Simulation summary

With GGA-PBE, we obtain for InAl2N3 (Cmc21) (+2% biaxial strain in the (001) plane) a CBM effective mass of 0.24 m_0.

With revTPSS, we obtain for MnAl (Pm-3m) (on the lattice of MnFe) a magnetic moment of 0.89 μB/atom.

With MS2, we obtain for TiSiO₄ (P6₃mc) a CBM effective mass of 2.98 m_0.

With GGA-PBEsol, we obtain for BiIn₂GaO₆ (R3) a hole conductivity effective mass (directional harmonic mean) of 1.951 m_0.

With LDA (VWN), we obtain for MoFe₂Al (I4/mmm) an electronic density of states near the Fermi level (within about 0.4 eV) of 0.763 states/eV per atom and a largest on-site spin moment of 0.992 μ_B.

With optB88-vdW, we obtain for fcc Ti ((110) in-plane biaxial strain of +3%, no out-of-plane cell relaxation) a calculated E_gap of 0.00 eV. As measured, unstrained Ti (hexagonal) has a band gap of 0 eV (a metal, no gap).

With HSE06@PBE, we obtain for Li2TaNbO6 (R3) (+4.5% uniaxial strain along [1-100]) a calculated E_gap of 5.28 eV.

Calculations on Pt3Co5Si8 (Cm) with LDA (remark: doubtful: it includes the strain energy of another functional's geometry) yield a heat of formation of -0.70 eV per atom.

Calculations on Ni₃GeSi₂ (Pm) (uniaxial [001] strain of +2%) with SevenNet-0 (machine-learned potential) yield a mean atomic volume of 12.3 Å3/atom.

Calculations on CrTaC₂ (P4/mmm) with LDA yield an electronic density of states near the Fermi level (within about 0.2 eV) of 0.783 states/eV per atom, a Fermi velocity averaged over the Fermi surface of 2.855 10⁵ m/s, a spin polarisation in the vicinity of the Fermi level of 43.62 % and a largest on-site spin moment of 1.234 μ_B.

Calculations on a sheet of Al2SeS with SevenNet-l3i5+D3(BJ) (machine-learned potential) (remark: without LO-TO splitting) yield an ω_max(Γ) of 543 cm-1.

Calculations on Ga4PAs2Sb (Pm) (-1.5% biaxial strain in the (100) plane) with GGA-PBEsol yield a mean atomic volume of 22.9 Å3/atom.

Calculations on HgZnS₂ (P3m1) ((0001) in-plane biaxial strain of -3.6%, no out-of-plane cell relaxation) with HSE06@PBE yield a calculated direct band gap of 1.536 eV.

With GGA-PBE, we obtain for Si-I a bulk modulus of 89 GPa. When it is measured, the bulk modulus is 98 GPa (cubic diamond, 298 K).

Calculations on CdHgSe2 (P3m1) (-3% biaxial strain in the (11-20) plane) with GGA-PBEsol yield a unit-cell edge length a of 4.274 Å, a c lattice constant of 6.850 Å, a volumetric mass density of 6.993 g/cc, an average nearest-neighbor distance ⟨dNN⟩ of 2.620 Å, a minimum distance from Se to its nearest neighbors of 2.614 Å and a d_max from Se to its first coordination shell of 2.650 Å.

With HSE, we obtain for a 2D sheet of MoSe₂ a calculated E_gap of 1.90 eV.

Calculations on TiRuO₄ (Pmn2₁) (uniaxial [001] strain of -1.5%) with GGA-PBEsol yield a unit-cell edge length a of 3.016 Å, a lattice constant b of 9.156 Å, a c lattice constant of 4.495 Å, a volumetric mass density of 5.698 g/cc, an average nearest-neighbor distance ⟨dNN⟩ of 1.942 Å and a minimum distance from O to its nearest neighbors of 1.907 Å.

With r²SCAN, we obtain for GeSiC₂ (P3m1) (biaxially strained by +3.6% in the (112̄0) plane) a strain energy Es of 45.34 meV/atom and a mean biaxial stress (tension positive) of 16.95 GPa.

With GGA-PBE, we obtain for Ta3CN2 (Amm2) (-1% biaxial strain in the (001) plane) a d_max from Ta to its first coordination shell of 2.184 Å and a strain component in the direction normal to (001) of 0.738 %.

Calculations on Mg₂CdZnO₄ (P3m1) with MACE-MPA-0 (machine-learned potential) yield a GH of 34.12 GPa, a VRH Young's modulus of 92.22 GPa, an elastic stiffness constant C11 of 148.7 GPa, an elastic stiffness constant C12 of 79.16 GPa, an elastic stiffness constant C13 of 75.73 GPa and an elastic stiffness constant C33 of 174.8 GPa.

Calculations on Ge₂CO₆ (C222) with GGA-PBEsol yield a volumetric mass density of 3.574 g/cc, an average nearest-neighbor distance ⟨dNN⟩ of 1.541 Å, a unit-cell edge length a of 5.030 Å, a lattice constant b of 8.519 Å, a c lattice constant of 5.493 Å and a C-site bond length averaged over the 4 nearest neighbours of 1.382 Å.

With GGA-PBEsol, we obtain for Nb₂S₅ (I4/mmm) an electronic density of states near the Fermi level (within about 0.2 eV) of 0.446 states/eV per atom.

With PET-OMAD-S (machine-learned potential), we obtain for In₃PAsSb (Imm2) (biaxially strained by +0.75% in the (001) plane) a mean atomic volume of 29.4 Å3/atom.

Calculations on I-AuBr ((001) in-plane biaxial strain of +3%, no out-of-plane cell relaxation) with PBE+D3(BJ) (remark: doubtful) yield an average nearest-neighbor distance ⟨dNN⟩ of 2.455 Å, a minimum distance from Au to its nearest neighbors of 2.455 Å and a d_max from Au to its first coordination shell of 2.455 Å.

With GGA-PBEsol, we obtain for FeF2 (P42/mnm) (remark: not the ground state) a mean atomic volume of 11.7 Å3/atom. Experiment gives it a volume of 12.17 Å³/atom (diffraction).

Calculations on MgCd₂ZnTe₄ (Cm) with PBE0@PBE yield a calculated E_gap of 2.43 eV.

Calculations on Ba₂HgB₂O₆ (R3̄m) with GGA-PBEsol (remark: doubtful) yield a hole conductivity effective mass (directional harmonic mean) of 1.348 m_0.

With GGA-PBEsol, we obtain for Y2ScInN4 (R3m) (at 16 GPa) a mean atomic volume of 12.1 Å3/atom.

Calculations on CuGaBr₄ (P2/m) with r²SCAN yield a calculated direct band gap of 0.620 eV.

With r²SCAN, we obtain for TiTa2NbO8 (Immm) (at 6 GPa) a mean atomic volume of 11.3 Å3/atom.

Calculations on TaPtAs2Br2 (Pm) with LDA yield an electronic density of states near the Fermi level (within about 0.2 eV) of 0.370 states/eV per atom.

With GGA-PBE, we obtain for TiPtNi2Si4 (Pm) (remark: doubtful: the average over energy may be far from the value at the Fermi level itself, and can even change the other way) an electronic density of states near the Fermi level (within about 0.2 eV) of 0.579 states/eV per atom.